DFT results

With RPBE, we obtain for marcasite ruthenium diphosphide a lattice constant a of 5.161 Å, a lattice constant b of 5.948 Å and a lattice constant c of 2.916 Å. As measured, it has a = 5.117, b = 5.891, c = 2.871 Å (diffraction, on the paper's own axes).
Calculations on spinel cadmium indate (space group Fd-3m, #227) with r2SCAN+D4 yield a lattice constant a of 9.178 Å. Experimentally, it has a = 9.115 Å (spinel).
With PBEsol, we obtain for CdCl2-type ferrous chloride a volume of 21.1 Å³/atom. Experimentally, it has a volume of 21.91 Å³/atom (diffraction).
With r2SCAN+D3, we obtain for PdTe2 (palladium ditelluride) (space group P-3m1, #164) a lattice constant a of 4.047 Å and a lattice constant c of 5.143 Å. In the lab, PdTe2 (P-3m1) shows a = 4.036, c = 5.128 Å (CdI2 type).
Calculations on anti-La2O3-type Mg3Sb2 with vdW-DF2 yield an energy of formation of -0.41 eV/atom. Experimentally, Mg3Sb2 (P-3m1) has a formation enthalpy of -68 kcal/mol.
With HSE06, we obtain for Tl3AsSe3 (space group R3m) an energy of formation of -0.35 eV/atom.
With RPBE, we obtain for full-Heusler Co2FeGa a spin moment of Co of 1.24 μB and a spin moment of Fe of 2.82 μB.
With vdW-DF2, we obtain for Heusler Ru2HfSn a lattice constant a of 6.595 Å.
With PBE0, we obtain for cubic RbBH4 (space group F-43m) a computed least direct gap of 8.23 eV.
Calculations on Er3Al5O12 garnet with HSE06+D3 yield a lattice constant a of 11.840 Å. Experiment gives Er3Al5O12 (Ia-3d) a = 11.993 Å (garnet).
With r2SCAN, we obtain for EuAuSb (space group P63/mmc, #194) a longitudinal speed of sound of 3.14 km/s, a transverse speed of sound of 1.74 km/s and a Debye temperature of 190 K.
With r2SCAN+D3, we obtain for Bi4Si3O12 (bismuth orthosilicate) (space group I-43d, #220) a volume of 14.2 Å³/atom. When it is measured, the volume is 14.38 Å³/atom (diffraction).
Calculations on SiS2-type beryllium chloride with MS2 yield a volume of 25.4 Å³/atom. In experiments on it, the volume is 22.58 Å³/atom (diffraction).
Calculations on CsCl-type ScPd with r2SCANh yield an energy of formation of -0.95 eV/atom. Experiment gives it a formation enthalpy of -178.6 kJ/mol (powder, direct synthesis calorimetry).
Calculations on Ag2CrO4 (space group Pnma) with PBE0 yield a volume of 14.4 Å³/atom. In the lab, it shows a volume of 13.99 Å³/atom (diffraction).
Calculations on Ti4O7 (tetratitanium heptoxide) (space group P-1, #2) with PBE0 yield a spin moment of Ti of 0.66 μB.